[PBEsol] Co2FeSi in Fm-3m, Rh substituting for Si, 1 in 8: spin polarization near the Fermi level = -54.00 %, maximum site-projected spin moment = 2.751 μB
[AM05] AgAl4Cu2 in No. 166, Hg_Al (next to 12 Al), 1/16 substitution (remark: doubtful: it includes the strain energy of another functional's geometry): substitutional energy = 0.5 eV
[LDA] Al2Pt, (311)-oriented film, ~7 Å thick, outermost Al replaced by In: near-Fermi-level density of states (DOS, window half-width ≈ 0.2 eV) = 0.536 states/eV per atom
[r2SCAN+rVV10+SOC] Sr2Cu6As5 in I4/mmm, (101) surface, 8.2 Å film (remark: doubtful: the cells may differ in a second way, such as a distortion that only some of them made, so their differences needn't come from the stated change): near-Fermi-level density of states (DOS, window half-width ≈ 0.2 eV) = 0.387 states/eV per atom
[r2SCAN+D3(BJ)-ATM+SOC] HfInPd2 in No. 123: near-Fermi-level density of states (DOS, window half-width ≈ 0.4 eV) = 0.457 states/eV per atom
[DSH] Al2O6SnZn in No. 146, neutral Zn_Al (site 2 of 2), periodic cell with 40 atoms: computed HOMO-LUMO gap = 0.000 eV, total magnetic moment per cell = 1 μB, maximum site-projected spin moment = 0.201 μB
[TM] Al4CuPt in No. 12: computed energy gap = 0.0 eV
[r2SCAN+D3(BJ)-ATM] (110) Mo3Nb surface in No. 225, 8.9 Å thin film (remark: doubtful): near-Fermi-level density of states (DOS, window half-width ≈ 0.2 eV) = 0.712 states/eV per atom
[PBEsol] Ti3In2 in R-3m: min. optical phonon freq. at Γ (imag. as negative) = 108.8 cm-1
[DD-RSH-CAM] Ga2InP3 in No. 146: computed widest gap in the density of states around E_F = 1.827 eV, computed HOMO-LUMO gap = 1.827 eV
[r2SCAN] MgZn7O8 in C2, neutral O vacancy (site 3 of 4), 32-atom cell, from the pure elements: formation energy = 4.6 eV
[r2SCAN] HfMnSi in No. 62: near-Fermi-level density of states (DOS, window half-width ≈ 0.4 eV) = 0.681 states/eV per atom, spin polarization near the Fermi level = -9.45 %, maximum site-projected spin moment = 2.607 μB
[HSE06] Be6NiO8 in No. 225 (remark: doubtful): directionally averaged hole effective mass (harmonic mean) = 1.282 mₑ
[RS-DDH] Bi4O12Si3 in No. 220, H_O, 1/24 substitution: computed widest gap in the density of states around E_F = 2.896 eV, computed HOMO-LUMO gap = 2.471 eV, total magnetic moment per cell = 1 μB, maximum site-projected spin moment = 0.183 μB [measured: undoped Bi4O12Si3 (I-43d): optical gap = 4.35 eV (single crystal, transmission cut-off wavelength)]
[SCAN+rVV10] AgSe3Sn2Te in No. 166, neutral V_Ag, 28 atoms per supercell, pure elements as reference (remark: doubtful: it includes the strain energy of another functional's geometry): formation energy = -0.1 eV
[HISS] YbBr2 in Pbca, (010) surface, 13.5 Å film: computed energy gap = 3.9 eV
[optB88-vdW] RuPt4Cu2Al in P4/mmm: near-Fermi-level density of states (DOS, window half-width ≈ 0.4 eV) = 0.933 states/eV per atom
[DD-r2SCANH] FPtS4 in No. 2, Cl_F, 1/4 substitution: computed widest gap in the density of states around E_F = 2.782 eV, computed HOMO-LUMO gap = 2.782 eV
[TASK] Sr2MgAu in P4/mmm, (110) surface, 10.8 Å film: work function = 1.8 eV
[r2SCAN] (11-20) Ga2Ru3V3 surface in No. 160, 6.3 Å thin film: near-Fermi-level density of states (DOS, window half-width ≈ 0.2 eV) = 0.806 states/eV per atom
[r2SCAN+SOC] Ba5P2Sb in No. 69: near-Fermi-level density of states (DOS, window half-width ≈ 0.4 eV) = 0.523 states/eV per atom
[r2SCAN0] S8TiVZr2 in No. 164, Cl_S (site 1 of 4), 1/24 substitution: total magnetic moment per cell = 4 μB
[PET-MAD-S 1.6 (machine-learned potential)] Pd3ZnIn2 in P4/mmm, (101) surface, 12.0 Å film: surface formation energy = 1.3 J m-2
[r2SCAN+rVV10] PtS2SnTe2 in No. 6 (remark: doubtful: it includes the strain energy of another functional's geometry): formation energy = -0.4 eV per atom
[EAM (force field)] (001) Pd4Pt5 surface in No. 71, 11.7 Å thin film: surface formation energy = 2.1 J m-2
[PBEsol] Mg2N2Sr in No. 99, neutral N_i, periodic cell with 30 atoms: total magnetic moment per cell = 1 μB, maximum site-projected spin moment = 0.263 μB
[r2SCAN] In2Ir in No. 225, neutral Ir_i, 24-atom simulation cell, Ir-rich chemical potentials: formation energy = -0.1 eV
[HSE06] L12 TiIr3 in Pm-3m, In substituting for Ti, 1 in 8: near-Fermi-level density of states (DOS, window half-width ≈ 0.4 eV) = 0.567 states/eV per atom
[PBEsol] BaGa2Pd3 in No. 191, Cd_Ga, 1/12 substitution: substitutional energy = 0.8 eV
[HSEsol+SOC] (11-20) H6IrLiRb2 surface in No. 164, 11.8 Å thin film: computed smallest direct gap = 3.139 eV
[TASK] (11-20) MgPb4S2Se3 surface in No. 160, 8.3 Å thin film (remark: doubtful: the cells may differ in a second way, such as a distortion that only some of them made, so their differences needn't come from the stated change): electron affinity χ = 2.2 eV
[PBEsol] (10-10) MgZn2-type BaMg2 surface, 11.3 Å thin film: near-Fermi-level density of states (DOS, window half-width ≈ 0.2 eV) = 0.971 states/eV per atom